Calculated properties

Formula	Space group	Case	Functional	Remark	Result	experimental value
V2Hf2GeSi	P4mm	neutral vanadium self-interstitial, 24-atom cell	revPBE	-	density of states within about 0.4 eV of the Fermi level 0.566 states/eV per atom	-
nickel monosilicide (NiSi)	Pmmn	(110) slab, 4.4 Å film	DFT (PBEsol)	-	mean distance to the nearest neighbour 2.317 Å; distance between the film's outermost nuclei 2.188 Å; shortest distance between two atoms 2.317 Å	-
hafnium dioxide (HfO2)	P4_2/nmc	(100) slab, 8.9 Å film	DFT (PBE)	-	ionization energy 5.03 eV	-
cadmium germanium nitride (CdGeN2)	P3m1	(11-20) slab, 8.2 Å film	DFT (PBEsol)	-	electron affinity 4.94 eV	-
TaN	P-62m	(10-10) surface, 16.6 Å film	DFT (PBE)	-	surface energy 2.69 J/m²	-
hafnium platinum sulfide HfPtS4	C2/m	V_Pt^0 defect, 36-atom cell, from the pure elements	PBE+D3(BJ)	-	formation energy 3.97 eV	-
hafnium titanium nitride HfTiN	Pmn2_1	(100) slab, 4.7 Å film	DFT (PBE)	doubtful: it includes the strain energy of another functional's geometry	surface energy 2.38 J/m²	-
manganese arsenide Mn3As2	C2/m	-	DFT (PBEsol)	-	density of states within about 0.4 eV of the Fermi level 0.925 states/eV per atom; spin polarisation near the Fermi level -10.99 %; largest spin moment on one atom 2.786 μB	ordered moment = 4.48 μB (for Mn, give or take 0.13, the largest of four Mn sites, at 3 K, by neutron diffraction, on a powder)
yttrium gallium oxide YGaO3	R3c	-	SevenNet-0 (machine-learned potential)	-	transverse speed of sound in a polycrystal 3.249 km/s; elastic Debye temperature 475.2 K	-
Ge4Si3C	R3m	(11-20) slab, 9.4 Å film	r2SCAN meta-GGA	-	density of states within about 0.2 eV of the Fermi level 0.188 states/eV per atom	-
intermetallic Al3Sn	I4/mmm	(100) slab, 10.6 Å film	DFT (PBE)	doubtful: it includes the strain energy of another functional's geometry	surface energy 0.51 J/m²	-
t-zirconium oxide	-	V_O^0 defect, 24-atom cell, Zr-rich	DFT (PBE)	-	formation energy 0.72 eV	-
orthorhombic calcium zirconium trioxide	Pnma	-	HSE06@PBE	-	calculated band gap 5.94 eV	-
Ca2Cd2AsPCl2	Pmm2	-	revPBE	doubtful: it includes the strain energy of another functional's geometry	energy of mixing from CdCaAsCl and CdCaPCl in the P-6m2 structure 0.068 meV/atom	-
2H-TaS2	P63/mmc	sheet, 4 layers	LDA (VWN)	-	density of states within about 0.2 eV of the Fermi level 0.756 states/eV per atom	-
strontium lanthanum ruthenium oxide Sr2LaRuO6	R-3	Sc_La defect, 1 in 4	r2SCAN0	not the ground state; doubtful	calculated widest gap near the Fermi level 3.124 eV; calculated gap between filled and empty levels 3.124 eV; net spin moment of the cell 0.000 μB; largest spin moment on one atom 2.209 μB	-
WC-type niobium(III) nitride	P-6m2	(11-20) slab, 4.4 Å film	DFT (PBEsol)	-	work function 3.88 eV	NbN (phase not stated): work function = 3.92 eV
scandium monogermanide (ScGe)	Cmcm	-	DFT-LDA	doubtful: it includes the strain energy of another functional's geometry	formation energy -0.95 eV per atom	-
ordered Zr0.4Ti0.6N	R-3m	Sn_Ti defect (site 1 of 2), 1 in 12	PET-OMat-S (machine-learned potential)	-	substitution energy 6.34 eV	-
ordered Cd0.2Hg0.8S	Imm2	(100) slab, 6.2 Å film	r2SCAN meta-GGA	-	surface energy 0.32 J/m²	-
AsSbSe2Te	R3m	sheet, 1 layer	PBE+D3(BJ)	-	formation energy -0.04 eV per atom	-
InAgCs2Br2Cl4	I4/mmm	-	PBE+D3(BJ)	-	formation energy -1.48 eV per atom	-
barium strontium copper oxide BaSrCuO3	Pmmn	(100) slab, 7.4 Å film	SevenNet-l3i5 (machine-learned potential)	-	surface energy 0.92 J/m²	-
indium gallium antimonide In2GaSb3	P3m1	V_Ga^0 defect, 24-atom cell, from the pure elements	PET-OMat-S (machine-learned potential)	-	formation energy 1.94 eV	-